Computed values

TiTaAl₂ (I4/mmm, no. 139); DFT-PBE; cell volume per atom: 16.4 Å^3/atom
NaMnBi (P4/nmm), +0.75% biaxial strain in the (110) plane; DFT-PBE; theoretical Eg (direct): 0.478 eV
Ta2NbCo9 (P-3m1), +2% biaxial strain in the (10-10) plane; optB88-vdW; DOS near EF (about ±0.4 eV): 1.054 states/eV per atom
WC-type MoN (P-6m2, no. 187); RPBE; cell volume per atom: 10.3 Å^3/atom; vs measured: MoN (P63mc): volume 10.01 Å³/atom (diffraction)
CoAgGa (P3m1, no. 156), no spin; vdW-DF-cx; cell volume per atom: 14.1 Å^3/atom
KLaZr₂O₆ (P4/mmm, no. 123); DFT-PBE; softest optical mode frequency at q = 0 (negative if unstable): -86.17 cm⁻¹
PbGe (F-43m); DFT-PBE; cell volume per atom: 33.4 Å^3/atom
Cd3MgS3Se (R3m); PET-OMAD-S (machine-learned potential); cell volume per atom: 25.0 Å^3/atom
Al₅P₃As₂ (Cm, no. 8); PET-OMat-S (machine-learned potential); softest optical mode frequency at q = 0 (negative if unstable): 84.16 cm⁻¹
löllingite (FeAs₂); DFT-PBEsol; density: 7.742 g/cm^3; mean NN distance: 2.328 angstrom; lattice constant a: 5.251 angstrom; b-axis lattice constant: 5.912 angstrom; c: 2.842 angstrom; mean bond length between the Fe site and its 6 nearest neighbours: 2.345 angstrom; vs measured: density 7.4 g/cm³ (loellingite), a = 5.301, b = 5.986, c = 2.882 Å (diffraction, on the paper's own axes)
InGaSe₂ (I222, no. 23), +1.5% biaxial strain in the (001) plane; PET-OMAD-S (machine-learned potential); E_strained − E_unstrained: 2.265 meV atom⁻¹; mean biaxial stress (tension positive): 0.968 GPa
In₂Ga₂Se₃Te (P3m1, no. 156); PBE+D3(BJ); cell volume per atom: 28.1 Å^3/atom
TiTaCN (R3m, no. 160), at 6 GPa; DFT (LDA); theoretical band gap Eg: 0.00 eV
Sr4V3O10 (C2/m); PBE+U; largest atomic spin magnetic moment: 0.990 μB
B2 LaMg (Pm-3m, no. 221); PBEsol+D3(BJ); DOS near EF (about ±0.2 eV): 0.936 states/eV per atom; average electron speed at the Fermi level: 4.001 10⁵ m/s
CdHg3Se2Te2 (Pm); Stillinger-Weber (force field); cell volume per atom: 30.8 Å^3/atom
Ta₃C₂Si (P6₃/mmc, no. 194), -1.5% biaxial strain in the (0001) plane; DFT-PBE; theoretical band gap Eg: 0.00 eV
ReAsBr (P-6m2, no. 187); rVV10; cell volume per atom: 20.4 Å^3/atom
CoPt₃Ni₂Si₃ (I-4m2, no. 119); TPSS; DOS near EF (about ±0.2 eV): 0.725 states/eV per atom; spin polarization around the Fermi energy: -11.66 %; largest atomic spin magnetic moment: 0.588 μB
Ga2SeS (P-6m2); PBE+D3; theoretical Eg (direct): 0.904 eV
Ga5BAs6 (P3m1); DFT-r2SCAN; cell volume per atom: 21.3 Å^3/atom
In₄P₃N (P-43m, no. 215); DFT-PBE; density: 4.998 g/cm^3; mean NN distance: 2.381 angstrom; lattice constant a: 5.730 angstrom; first-shell ⟨d⟩ at the In site: 2.274 angstrom
BiRuO₃ (P4mm, no. 99), at 5 GPa; rev-vdW-DF2; theoretical band gap Eg: 0.00 eV
Cu4SiP10 (R3m); MACE-MPA-0 (machine-learned potential); cell volume per atom: 16.8 Å^3/atom